## InAlN2 (Cm)
HSEsol results
calculated minimum direct band gap: 2.149 eV
measured: Al0.5In0.5N (alloy, wurtzite, P63mc): optical gap = 2.56 eV (film, sputtered on sapphire, degenerate n-type 10^20-10^21 cm-3, Burstein-Moss shifted)

## cadmium monosulfide (P6_3mc)
PW91 results
calculated minimum direct band gap: 1.173 eV
measured: CdS (sphalerite, F-43m): band gap = 2.42 eV (298 K)

## BiSbSTe2 (R3m)
HSE06 results
calculated minimum direct band gap: 0.379 eV

## Al2GaScS6 (R3)
r2SCAN results
calculated minimum direct band gap: 2.037 eV

## trigonal tellurium, +1.5% biaxial strain in the (10-10) plane
GW (G₀W₀@PBE) results
calculated minimum direct band gap: 0.382 eV
measured: unstrained Te (P3121): band gap = 0.33 eV

## ordered Ga0.5Al0.5N (R3m), at 3 GPa
PBEsol results
calculated minimum direct band gap: 2.770 eV

## AlY3N4 (Pm)
HSE03 results
calculated minimum direct band gap: 2.615 eV

## MgGeSb2 (Pna2_1)
PBE0@PBE results
calculated minimum direct band gap: 1.608 eV

## silicon(IV) oxide (Ibam), at 8 GPa
GW (G₀W₀@PBE) results
calculated minimum direct band gap: 7.973 eV
measured: SiO2 (P42/mnm) at ambient pressure: optical gap = 8.75 eV (single crystal, 290 K, optical absorption threshold)

## Mg2SnSiN4 (C2), at 12 GPa
HSE06@PBE results
calculated minimum direct band gap: 3.964 eV

## ordered Ge0.125Si0.875C (Pm), on the lattice of SnSi7C8
HSE06@PBE results
calculated minimum direct band gap: 2.972 eV

## diniobium pentoxide (Pmm2)
HSE06@PBE results
calculated minimum direct band gap: 3.954 eV
measured: Nb2O5 (orthorhombic T-phase, Pbam): band gap = 3.42 eV (powder, UV-vis spectroscopy)

## ordered InTe0.5Se0.25S0.25 (P3m1)
r²SCAN+D3(BJ) results
calculated minimum direct band gap: 0.426 eV

## ordered W0.5Mo0.5SeTe (P-6m2)
rSCAN results
calculated minimum direct band gap: 0.371 eV

## BiNbLi2O6 (R-3), -2% biaxial strain in the (11-20) plane
HSE06@PBE results
calculated minimum direct band gap: 3.437 eV

## hafnium(IV) silicate (Cmmm)
HSE06@PBE results
calculated minimum direct band gap: 3.735 eV

## A-type yttrium sesquioxide (P-3m1)
PBE results
calculated minimum direct band gap: 4.685 eV
measured: Y2O3 (Ia-3): band gap = 5.5 eV

## In2SiF6 (Fm-3m)
PBE0@PBE results
calculated minimum direct band gap: 5.401 eV

## BiSbTe3, atomically thin sheet
PBEsol results
calculated minimum direct band gap: 0.988 eV

## WSnO5 (I4mm)
HSE06@PBE results
calculated minimum direct band gap: 3.979 eV

## ordered TlGaS0.5Se1.5 (P3m1)
HSE06@PBE results
remark: doubtful: the step to a band edge, which was taken from another method's bands, may not hold here
calculated minimum direct band gap: 0.333 eV

## GeSi2O6 (C222), -0.5% biaxial strain in the (001) plane
HSE06@PBE results
calculated minimum direct band gap: 6.452 eV

## SnHfSr2O6 (P4/mbm)
HSE06@PBE results
calculated minimum direct band gap: 4.309 eV

## Ba2ZrPbO6 (P4/mmm), +2.4% biaxial strain in the (001) plane
PBEsol results
calculated minimum direct band gap: 0.808 eV

## gamma-InSe (R3m)
GW (G₀W₀@PBE) results
calculated minimum direct band gap: 0.912 eV
measured: smallest direct gap = 1.35 eV (rhombohedral)

## MoSeTe (P-6m2), +2.4% biaxial strain in the (0001) plane
HSE06@PBE results
calculated minimum direct band gap: 0.894 eV

## ordered K0.5Li0.5HO (Pm), -3% biaxial strain in the (100) plane
GW (G₀W₀@PBE) results
calculated minimum direct band gap: 5.740 eV

## ordered Sn0.5Si0.5C (P-4m2)
GW (G₀W₀@LDA) results
calculated minimum direct band gap: 2.646 eV

## CdAgPO4 (Cmcm), -1% biaxial strain in the (001) plane
PBE results
calculated minimum direct band gap: 1.675 eV

## TiAl2BaO6 (P4/mmm), at 1.5 GPa
HSE06 results
calculated minimum direct band gap: 1.798 eV

## cubic caesium lead bromide, -1.6% uniaxial strain along [111]
r2SCAN results
calculated minimum direct band gap: 1.994 eV

## ordered Ga0.875Al0.125P0.375As0.625 (Pm), +2% biaxial strain in the (001) plane
PBE results
calculated minimum direct band gap: 0.658 eV